Computed values

Ca<sub>2</sub>ZnN<sub>2</sub> (I4/mmm, tetragonal); DFT-HSE06; computed minimum direct band gap: 1.97 eV [lab value: smallest direct gap = 1.9 eV (crystalline Ca2ZnN2, powder)]
RbBaSb (P6<sub>3</sub>/mmc, hexagonal), start: r²SCAN; G0W0@r2SCAN; minimum direct G0W0 band gap (r2SCAN starting point): 1.49 eV; minimum direct gap minus fundamental gap from G0W0 on top of r2SCAN: 0.24 eV
BaSrSeS (R3m); a calculation of effective masses (r2SCAN on HSE06's structure, without spin-orbit coupling); smallest principal effective mass of holes: 0.98 m_0; hole effective mass in the heaviest direction: 0.99 m_0; separation ΔE between the top valence band and the next lower band at the hole band edge: 0.00 eV; minimum vertical separation between the two lowest conduction bands near the CBM (r2SCAN): 2.68 eV; minimum VB1–VB2 splitting over states near the VBM: 0.00 eV; absolute CBM offset between spin channels: 0.00 eV
KBaScH<sub>6</sub> (P-6, hexagonal); r2SCAN+rVV10; density: 3.14 g cm⁻³; E<sub>coh</sub>: 2.90 eV/atom
BaCaNH (R3m); PBE0; computed bandgap: 3.5 eV
TlSbS<sub>2</sub> (thallium antimony sulfide) (Pm, monoclinic); DFT-HSE06; computed minimum direct band gap: 1.08 eV [lab value: TlSbS2 (P-1): smallest direct gap = 1.69 eV (300 K, reflectivity)]
8H-LiBa<sub>4</sub>Nb<sub>3</sub>O<sub>12</sub>; at 0 K, r2SCAN+rVV10; largest clamped electro-optic coefficient: 1.81 pm/V; clamped n³r along the optimal direction: 17.3 pm/V; maximum clamped EO figure of merit n³r/ε<sub>r</sub> (ε<sub>r</sub> in the field direction): 0.50 pm/V
SnB<sub>2</sub>O<sub>3</sub>F<sub>2</sub> (P3, trigonal); TASK; computed difference between the minimum direct gap and the fundamental gap with the TASK functional: 0.12 eV
Cu<sub>2</sub>NiMnO<sub>6</sub> (R3, rhombohedral); DFT-HSE06; average volume per atom: 9 Å³ per atom
Bi<sub>2</sub>Sn<sub>2</sub>Se<sub>5</sub> (C2/m, monoclinic); derived from perturbation theory for the dielectric response (r2SCAN); highest principal index of refraction: 4.75; ⟨Z*⟩(Bi): 6.18 e
Zr<sub>2</sub>NF<sub>2</sub> (P-3m1, trigonal); a learned potential, on a structure that the potential relaxed and DFT didn't; mean atomic volume of the structure optimised with a machine-learned potential and not with DFT: 12.68 Å³ per atom; MLIP formation energy (MLIP-relaxed structure, no DFT relaxation): -2.598 eV/atom; energy relative to competing phases from a machine-learning potential, on a geometry optimized with the potential but not with DFT: 179 meV/atom
ScAu<sub>4</sub> (C2/c, monoclinic); DFT-r2SCAN; density: 15.49 g cm⁻³; E<sub>coh</sub>: 4.04 eV/atom; N(E<sub>F</sub>): 0.374 per eV per atom